Calculated properties

According to r2SCAN, Pt5Au (space group P4/mmm) (at 15 GPa) has a change in volume of -5.150 %.
According to HSE06, monoclinic YLuNb2O8 (space group Cm) has a calculated band gap of 4.96 eV.
At the PBEsol level, Y3LuO6 (space group P3m1) shows an elastic Debye temperature of 383.7 K.
At the SevenNet-0 (machine-learned potential) level, tetragonal BaMgIn3 (space group I-4m2) (under biaxial strain of +1% in the (001) plane, other dimensions fixed) (remark: without LO-TO splitting) shows a highest zone-center phonon frequency of 163 cm⁻¹.
According to SG4, tetragonal CsAgSe (space group P4/nmm) (remark: without LO-TO splitting) has a highest zone-center phonon frequency of 136 cm⁻¹.
At the AM05 level, tetragonal BeZn2CdSe4 (space group P-42m) (remark: doubtful: it includes the strain energy of another functional's geometry) shows a formation energy of -0.63 eV per atom.
Experiment gives unstrained BaSi2 (P-3m1) a volume of 25.20 Å³/atom (diffraction). At the HISS level, cubic BaSi2 (space group P4332) (biaxial ε_∥ = +2%, (111) plane) shows a volume of 25.9 Å³ per atom.
At the HSE12s level, Ti3Ru (space group Fm-3m) (remark: doubtful: the cells may be in different spin or electronic states, so their differences needn't come from the stated change) shows a density of states within about 0.2 eV of the Fermi level of 1.485 states/eV per atom and a mean Fermi velocity of 3.184 10⁵ m/s.
According to GW (G₀W₀@HSE06), Hf3SnS8 (space group P2) has a calculated band gap of 1.21 eV.
According to DD-r2SCANH, tetragonal Na2CdSnS4 (space group I-4) has a calculated band gap of 3.92 eV.
According to PBEsol, monoclinic NaAg3Br3I (space group Cm) has a mean electron effective mass of 0.24 electron masses.
At the PBEsol level, fluorite-type CoSi2 (space group Fm-3m) (+2% biaxial strain in the (111) plane, other dimensions held) shows a resistivity times mean free path, ρλ (in the basal plane) of 9.525 10⁻¹⁶ Ω m², a resistivity times mean free path, ρλ (along c) of 9.385 10⁻¹⁶ Ω m², an energy relative to the unstrained cell of 13.74 meV/atom and a mean in-plane stress, positive in tension of 8.343 GPa.
According to r2SCAN+D3(BJ)-ATM, tetragonal AlP (space group P42/mnm) (biaxial ε_∥ = -1.5%, (100) plane) has an energy relative to the unstrained cell of 3.209 meV/atom and a mean in-plane stress, positive in tension of -1.563 GPa.
At the PBEsol level, orthorhombic K2PdSe2 (space group Immm) (remark: without LO-TO splitting) shows a highest zone-center phonon frequency of 235 cm⁻¹.
At the HISS level, tetragonal TiWSi (space group P4/nmm) (remark: without LO-TO splitting) shows a highest zone-center phonon frequency of 421 cm⁻¹.
According to PBEsol, L10 VPt has a density of states within about 0.2 eV of the Fermi level of 0.701 states/eV per atom and a mean Fermi velocity of 4.540 10⁵ m/s.
At the r2SCAN level, tetragonal Sr2Cu2CdO2S2 (space group I4/mmm) (remark: doubtful) shows a calculated band gap of 0.48 eV.
According to vdW-DF-C09, tetragonal BaSb2O6 (space group P4/mmm) (biaxial ε_∥ = +1%, (001) plane) has a density of states within about 0.2 eV of the Fermi level of 0.333 states/eV per atom, an energy relative to the unstrained cell of 2.407 meV/atom and a mean in-plane stress, positive in tension of 2.460 GPa.
At the r2SCAN level, tetragonal CsTlSe (space group P4/nmm) shows a mean electron effective mass of 0.49 electron masses.
According to PET-OMat-S (machine-learned potential), rhombohedral Ni5AuSn6 (space group R-3) has a transverse speed of sound in a polycrystal of 1.957 km/s and an elastic Debye temperature of 248.3 K.
According to r2SCAN+D3(BJ)-ATM, cubic ordered GaSb0.875P0.125 (space group F-43m) has a volume of 27.3 Å³ per atom.
According to HSE06, tetragonal V4Rh4Ga2BiSb (space group I-4) (fixed Nb4Rh4Ga2BiSb cell) (remark: without LO-TO splitting) has a highest zone-center phonon frequency of 241 cm⁻¹.
According to TPSS, orthorhombic PbSi3CGe3 (space group Amm2) (under biaxial strain of +2.25% in the (010) plane, other dimensions fixed) has a calculated band gap of 0.00 eV.
According to r2SCAN, Ca2MgNBi (space group P4/mmm) has a density of 5.109 g/cm³, a mean distance to the nearest neighbour of 2.518 Å, a mean distance from Ca to its 2 nearest neighbours of 2.473 Å and a mean distance from Mg to its 2 nearest neighbours of 2.175 Å.
At the PBEsol level, tetragonal YRu2Sb2 (space group I4/mmm) shows a bulk modulus of 131 GPa.
According to HSE06+D3, O1-NiO2 (space group P-3m1) has a lattice constant a of 2.761 Å, a density of 4.975 g/cm³ and a mean distance to the nearest neighbour of 1.846 Å.
According to r2SCAN, orthorhombic RbH2SeI (space group Pmma) has a mean electron effective mass of 0.39 electron masses.
According to PBEsol, tetragonal NbMo2 (space group P4/mmm) has a bulk modulus of 247 GPa.
Measurements on MgO (Fm-3m) find a formation enthalpy of -601.7 kJ/mol (298 K, Kubaschewski thermochemical tables). According to LDA, hexagonal MgO (space group P63/m) (remark: doubtful: it includes the strain energy of another functional's geometry) has a formation energy of -2.83 eV per atom.
According to r2SCAN, rhombohedral NaIrSe2 (space group R3m) has a formation energy of -0.72 eV per atom.
Measurements on unstrained ZnSe (zinc blende, F-43m) find a highest zone-centre phonon of 205 cm⁻¹ (powder, 300 K, Raman scattering). At the r2SCAN+D3(BJ)-ATM level, zinc-blende ZnSe (uniaxially strained by -1.5% along [001]) (remark: without LO-TO splitting) shows a highest zone-center phonon frequency of 210 cm⁻¹.
At the PBEsol level, tetragonal YAg4Zn2 (space group I4/mmm) shows a density of states within about 0.4 eV of the Fermi level of 0.424 states/eV per atom, a shear modulus (Hill average) of 25.68 GPa, a Young's modulus (Hill average) of 71.07 GPa, an elastic constant C11 of 130.1 GPa, an elastic constant C12 of 104.1 GPa and an elastic constant C13 of 65.01 GPa.